Calculated properties

Crystal & Symmetry & System & Method & Remark & Result & experiment \\
\hline
ZrTiGeSi₃ & No. 5 & +2.4% [001] uniaxial strain & DFT-LDA & - & volume 15.4 Å³/atom & - \\
CsRbSnI6 & P42/mmc & - & HSE12 & doubtful: it includes the strain energy of another functional's geometry & energy relative to the F-43m order -0.500 meV/atom & - \\
BiO₂ (bismuth tetroxide) & No. 15 & - & M06-HF & - & theoretical band gap 7.86 eV & optical gap 2.0 eV (at an unstated temperature) \\
CsRbK₄I₆ & No. 12 & - & HSE & - & theoretical band gap 4.81 eV & - \\
Hf₃Ti₃CoSeS & No. 174 & - & HISS+SOC & - & density of states within about 0.2 eV of the Fermi level 0.355 states/eV per atom & - \\
Cu₄ZnCdSi₂S₄Se₄ & No. 1 & ε = +1% along [010], all other strain components zero & r²SCAN & - & mean electron mass 0.17 m_e & - \\
YSc4InN6 & P3m1 & - & HSE & - & energy of formation -1.62 eV/atom & - \\
Ga2Si4O11 & P-1 & - & SCAN & doubtful & hole mass (harmonic mean over directions) 5.360 m_e & - \\
AuAgIn₂ & No. 156 & external pressure of 4 GPa & GGA-PBEsol & - & volume 19.5 Å³/atom & - \\
VSe (vanadium monoselenide) & No. 194 & +2.4% [1-100] uniaxial strain & LDA (VWN) & not the ground state & net moment 1.21 μB/atom & - \\
KWOsO₆ & No. 149 & - & SCAN & doubtful & mean electron mass 1.43 m_e & - \\
Ag₄Zn₂SnSiO₈ & No. 1 & ε_biax = -0.8% in the (100) plane & HSE & - & theoretical band gap 1.69 eV & - \\
CaIn₂S₄ (calcium indium sulfide) & No. 97 & - & PBEsol0 & - & theoretical smallest direct gap 3.807 eV & CaIn2S4 (Fd-3m): band gap 1.98 eV \\
Sc₄AgZn₂Al & No. 5 & - & BEEF-vdW & - & density of states within about 0.4 eV of the Fermi level 0.851 states/eV per atom & - \\
Ti₄GaC₃ & No. 194 & ε_biax = -2% in the (0001) plane & r²SCAN & - & strain normal to the (0001) plane 0.994 % & - \\
BaSrLaTaO6 & Cm & - & HSE & - & shortest distance from La to its first shell of neighbours 2.365 Å; longest distance from La to its first shell of neighbours 2.404 Å & - \\
Co₃Al₂Si & No. 123 & moments aligned ferromagnetically & GGA-PBEsol & - & lattice constant a 2.787 Å; lattice constant c 8.480 Å; density 6.526 g/cm³; mean distance to the nearest neighbour 2.395 Å & - \\
BN & F-43m & - & GGA-PBEsol & - & median energy of the optical transitions 12.18 eV & - \\
BaIrRhO₆ & No. 162 & - & DFT-LDA & - & density of states within about 0.4 eV of the Fermi level 0.653 states/eV per atom; largest spin moment on one atom 0.002 μB & - \\
Y₂TaCo₂ & No. 71 & - & GGA-PBEsol & - & volume 18.6 Å³/atom & - \\
TiSTe & No. 24 & - & MACE-MPA-0 (machine-learned potential) & - & lowest optical phonon at the zone centre (negative if imaginary) 31.33 cm⁻¹ & - \\
Li₇In & No. 2 & - & GGA-PBEsol & - & bulk modulus 19 GPa & - \\
CoNiSi2 & P21/m & - & HSE & - & theoretical band gap 0.00 eV & - \\
CoAg₇ & No. 139 & - & MACE-MPA-0 (machine-learned potential) & - & volume 17.3 Å³/atom & - \\